Simulation summary

NaTaN2 (R-3m, #166) (-1.6% (11-20) biaxial strain) was studied in PBEsol, where its ν_H equals 0.218, its polycrystalline longitudinal sound velocity equals 6.074 km s⁻¹, its speed of sound (shear waves, polycrystal) equals 3.648 km s⁻¹ and its θ_D from the mean sound velocity equals 533.0 K. As measured, unstrained CdS (P63mc) has a thermal conductivity of 20 W/(m K) (along c, 300 K). As measured, unstrained CdS (greenockite, P63mc) has a thermal conductivity of 14 W/(m K) (in the basal plane). As measured, unstrained CdS (wurtzite, P63mc) has a thermal conductivity of 16 W/(m K) (298 K). Within PBEsol, wurtzite CdS (P63mc, #186) (+1.5% (0001) biaxial strain) is found to have a softest optical mode frequency at q = 0 (negative if unstable) of 44.54 cm^-1, an average lattice thermal conductivity at 300 K of 14.58 W/m-K, a κ_lat ⊥ c at 300 K of 14.70 W/m-K, a c-axis lattice thermal conductivity at 300 K of 14.32 W/m-K and an isotopically pure lattice thermal conductivity κ_pure at 300 K, averaged over x, y and z of 15.30 W/m-K. GaAl2N3 (I4/mmm, #139) (-0.75% (100) biaxial strain) was studied in CHGNet 0.3.0 (machine-learned potential), where its strain energy equals 1.552 meV atom⁻¹ and its mean in-plane stress (negative in compression) equals -3.678 GPa. Experimentally, LuZn (Pm-3m) has a volume of 21.27 Å³/atom (diffraction). B2 LuZn (Pm-3m, #221) was studied in PET-OMAD-S (machine-learned potential), where its cell volume per atom equals 20 A^3/atom. Within r2SCAN, hcp Sr is found to have a DOS near E_F (about ±0.2 eV) of 1.246 states/eV per atom and a mean Fermi velocity ⟨v_F⟩ of 3.052 10⁵ m/s. Experimentally, unstrained CdTe (F-43m) has a volume of 34.01 Å³/atom (diffraction). CdTe (+0.5% (001) biaxial strain) was studied in PET-MAD-S 1.6+D3(BJ) (machine-learned potential), where its cell volume per atom equals 35 A^3/atom. When unstrained AlSb (F-43m) is measured, the longitudinal speed of sound is 4.85 km/s (298 K) and the transverse speed of sound is 2.84 km/s. When unstrained AlSb (zincblende, F-43m) is measured, the Debye temperature is 292 K (300 K). Within PBEsol, AlSb (+0.5% (001) biaxial strain) is found to have a polycrystalline longitudinal sound velocity of 4.665 km s⁻¹, a speed of sound (shear waves, polycrystal) of 2.629 km s⁻¹ and a θ_D from the mean sound velocity of 282.5 K. Ti2HfCN2 (I4/mmm, #139) was studied in LDA, where its cell volume per atom equals 10 A^3/atom. Within PET-OMAD-S (machine-learned potential), ordered In0.5Ga0.5N (I-42d, #122) is found to have a cell volume per atom of 13 A^3/atom. Within PBEsol, Ga2AlP2As (Cm, #8) is found to have a polycrystalline longitudinal sound velocity of 5.995 km s⁻¹, a speed of sound (shear waves, polycrystal) of 3.448 km s⁻¹ and a θ_D from the mean sound velocity of 413.0 K. Zn3CdTe4 (P-43m) was studied in PET-OMAD-S (machine-learned potential), where its incompressibility equals 47 GPa. In the lab, unstrained ScAuGe (P63mc) shows a volume of 18.34 Å³/atom (diffraction). ScAuGe (P63mc) (-1.5% biaxial strain in the (0001) plane) was studied in PET-OMat-S (machine-learned potential), where its cell volume per atom equals 19 A^3/atom.